- SrVHO₂ [P4/mmm]: r2SCAN meta-GGA largest atomic moment 1.26 μB, magnetisation 0.00 T, lead of parallel spins over the best other order -151 meV per magnetic atom [observed: ordered moment 1.56 μB (for V)]
- LuAl intermetallic [Cmcm]: r2SCAN+rVV10 largest atomic moment 0.13 μB, magnetisation 0.09 T, size of the spin polarisation at Fermi level 21 %, lead of parallel spins over the best other order 12 meV per magnetic atom
- vanadium chromium boride (VCrB₄) [R3m]: r2SCAN meta-GGA largest atomic moment 0.73 μB, magnetisation 0.00 T, size of the spin polarisation at Fermi level 0.0 %, lead of parallel spins over the best other order -22 meV per magnetic atom
- terbium manganese nitride (Tb₂MnN₃) [Immm]: r2SCAN meta-GGA (remark: 4f moments left out) largest atomic moment 2.75 μB, magnetisation 0.00 T, lead of parallel spins over the best other order -220 meV per magnetic atom
- Ti5Te2 [I4/mmm]: r2SCAN+D4 (remark: the magnetic order is undecided) largest atomic moment 0.06 μB, magnetisation 0.01 T, size of the spin polarisation at Fermi level 7 %, lead of parallel spins over the best other order 0.4 meV per magnetic atom
- scandium hafnium selenide (Sc₂HfSe₄) [Pm]: r2SCAN+rVV10 (remark: the magnetic order is undecided) largest atomic moment 0.06 μB, magnetisation 0.01 T, size of the spin polarisation at Fermi level 3 %, lead of parallel spins over the best other order 1 meV per magnetic atom
- 3R-TaSe₂: r2SCAN+rVV10 (remark: the magnetic order is undecided) largest atomic moment 0.40 μB, size of the spin polarisation at Fermi level 40 %
- CsCl-type CoBe: GGA-PBEsol largest atomic moment 0.38 μB, magnetisation 0.25 T, size of the spin polarisation at Fermi level 57 %, lead of parallel spins over the best other order 8 meV per magnetic atom
- technetium silicide (Tc₅Si₃) [Pbam]: r2SCAN meta-GGA (remark: the magnetic order is undecided) largest atomic moment 0.38 μB, magnetisation 0.00 T, size of the spin polarisation at Fermi level 0.0 %, lead of parallel spins over the best other order -1.5 meV per magnetic atom
- MnGe₃Te₄ [R3m]: r2SCAN meta-GGA largest atomic moment 4.47 μB, magnetisation 0.00 T, lead of parallel spins over the best other order -44 meV per magnetic atom
- MnBr3 [R3]: r2SCAN+U+rVV10 largest atomic moment 4.45 μB, magnetisation 0.42 T, lead of parallel spins over the best other order 17 meV per magnetic atom
- CoRhAl₂ intermetallic [Fm3̄m]: r2SCAN meta-GGA largest atomic moment 0.93 μB, magnetisation 0.00 T, size of the spin polarisation at Fermi level 0.0 %, lead of parallel spins over the best other order -67 meV per magnetic atom
- iron palladium hydride (FePdH₂) [P4̄m2]: r2SCAN meta-GGA largest atomic moment 2.75 μB, magnetisation 0.00 T, size of the spin polarisation at Fermi level 0.0 %, lead of parallel spins over the best other order -64 meV per magnetic atom
- titanium silicide (TiSi₂) [I4/mmm]: r2SCAN meta-GGA largest atomic moment 0.27 μB, magnetisation 0.00 T, size of the spin polarisation at Fermi level 0.0 %, lead of parallel spins over the best other order -6 meV per magnetic atom
- Ti₄Mo₃Zn intermetallic [P4mm]: r2SCAN meta-GGA (remark: the magnetic order is undecided) largest atomic moment 0.47 μB, magnetisation 0.11 T, size of the spin polarisation at Fermi level 12 %, lead of parallel spins over the best other order -0.1 meV per magnetic atom
- cesium indium chromium iodide (Cs₂InCrI₆) [Fm3̄m]: r2SCAN meta-GGA largest atomic moment 3.35 μB, magnetisation 0.00 T, lead of parallel spins over the best other order -58 meV per magnetic atom
- CoTh2N3 [Immm]: r2SCAN meta-GGA largest atomic moment 0.39 μB, magnetisation 0.00 T, size of the spin polarisation at Fermi level 0.0 %, lead of parallel spins over the best other order -7 meV per magnetic atom
- MnPdAs2 [P-3m1]: r2SCAN meta-GGA largest atomic moment 3.58 μB, magnetisation 0.00 T, size of the spin polarisation at Fermi level 0.0 %, lead of parallel spins over the best other order -75 meV per magnetic atom
- MgCo6P4 [P-6m2]: r2SCAN meta-GGA (remark: the magnetic order is undecided) largest atomic moment 0.49 μB, magnetisation 0.19 T, size of the spin polarisation at Fermi level 27 %, lead of parallel spins over the best other order 3 meV per magnetic atom
- URe₂B₂C [Immm]: r2SCAN meta-GGA largest atomic moment 1.72 μB, magnetisation 0.00 T, size of the spin polarisation at Fermi level 0.0 %, lead of parallel spins over the best other order -35 meV per magnetic atom